Calculated properties

| Crystal | Symmetry | experiment | Theory | Result |
|---|---|---|---|---|
| ZnAgLaAs₂ | P3m1 | - | TPSS | computed electronic band gap 0.32 eV |
| Ni₂B | I4/mcm | volume 8.82 Å³/atom (diffraction) | PBE | V/N 8.8 Å3/atom |